DFT results

Formula	Space group	Case	Functional	Remark	Result	experimental value
TaNi2Ag intermetallic	P4/mmm	at the lattice parameters of VNi2Ag	HSE06	-	electronic density of states near the Fermi level (within about 0.2 eV) 0.442 states/eV per atom	-
CdAlAsTe	R3m	-	r²SCAN	-	theoretical direct band gap 0.805 eV	-
CsLaLuF7 (cesium lanthanum lutetium fluoride)	Amm2	-	r²SCAN	-	ΔHf -4.12 eV per atom	-
AlInAsSb	P222_1	-	PBEsol	without LO-TO splitting	highest-frequency Γ mode without LO–TO splitting 324 cm⁻¹	-
Zn2PS4	I-42m	on the lattice of Cu2PS4	LDA	-	electronic density of states near the Fermi level (within about 0.2 eV) 0.471 states/eV per atom	-
RbKSe	P4/nmm	-	LDA	doubtful: it includes the strain energy of another functional's geometry	ΔHf -1.08 eV per atom	-
Sr2YFeO6	Fm-3m	-	vdW-DF2	not the ground state	ΔHf -2.84 eV per atom	-
MnFe2Si	Fm-3m	+0.75% uniaxial strain along [001]	PBEsol	-	volume 10.5 Å3/atom	unstrained MnFe2Si (Fm-3m): volume 10.92 Å³/atom (diffraction)